Calculated properties

crystal; symmetry; system; experiment; functional; computed minimum direct band gap [eV]
thiospinel ZnCr2S4; -; -; -; vdW-DF-cx; 0.76
LiSrAlF6; No. 163; -; optical gap 10.4 eV (optical absorption edge); RPBE; 7.37
FeCr2O4; No. 227; -; FeCr2O4 (Fddd): band gap 2.5 eV (single crystal, 10 K, optical conductivity onset from reflectivity); HSEsol; 2.98
β-CdTeO3; -; -; -; HSE06, corrected for spin-orbit coupling; 3.96
CsSbS2; No. 14; on the r2SCAN+rVV10 structure; -; mTASK; 3.10
Na2CdSnS4; No. 5; -; -; HSE06, corrected for spin-orbit coupling; 3.06
Na2SO3; No. 147; -; -; PBE; 5.12
TlTiO(PO4); Pna21; -; -; RPBE; 2.87
K2CuIn3Se6; C2/c; on the r2SCAN+rVV10 structure; -; HSE06 with spin-orbit coupling; 1.76
PbCrO4; No. 14; -; band gap 2.3 eV (monazite, monoclinic P21/n, optical absorption); PBEsol; 1.82
Rb2In2(Te4O10)(TeO3)2; P-1; -; -; PBE0; 5.21
FeSi-type RuGe; -; -; band gap 0.15 eV (B20 cubic, ceramic, electrical resistivity); B3LYP; 1.02